DFT results

C8H6ClN [P-1] was studied in PET-OMAD-S+D3(BJ) (machine-learned potential), where its volume equals 10.7 Å³ per atom.

Within DFT (r2SCAN), Ag5Cu3 [No. 107] (uniaxial [100] strain of -3%) is found to have a volume of 15.1 Å³ per atom.

Ga2Si2O7 [C2/m] was studied in SevenNet-0 (machine-learned potential), where its volume equals 10.8 Å³ per atom.

Ta2WVSe8 [No. 156] was studied in rev-vdW-DF2, where its volume equals 21.3 Å³ per atom.

Within DFT (PBEsol), Cs2ThCl6 [No. 225] is found to have a volume of 34.0 Å³ per atom. Measurements on Cs2ThCl6 (P-3m1) find a volume of 33.68 Å³/atom (diffraction).

Within MS1, Ba5Sb2OSe [No. 123] is found to have a volume of 37.6 Å³ per atom.

Within PET-OMat-S (machine-learned potential), TiNbCo5Ni [No. 25] is found to have a volume of 11.8 Å³ per atom.

rock-salt GaTe was studied in DFT (r2SCAN), where its volume equals 25.1 Å³ per atom. In the lab, GaTe (C2/m) shows a volume of 29.94 Å³/atom (diffraction).

V10MnCuSi4 [No. 121] (P = 5 GPa) was studied in DFT (r2SCAN), where its volume equals 12.2 Å³ per atom.

Within DFT (r2SCAN), CdZn2STe2 [C222] (-2% biaxial strain in the (001) plane) is found to have a volume of 24.1 Å³ per atom.

Within DFT (PBEsol), Fe3Se4 [No. 12] is found to have a volume of 15.2 Å³ per atom. Measurements on Fe3Se4 (C2/m) find a volume of 17.70 Å³/atom (diffraction).

Within hybrid DFT (HSE06), Lu4CGa2 [No. 139] is found to have a volume of 22.4 Å³ per atom.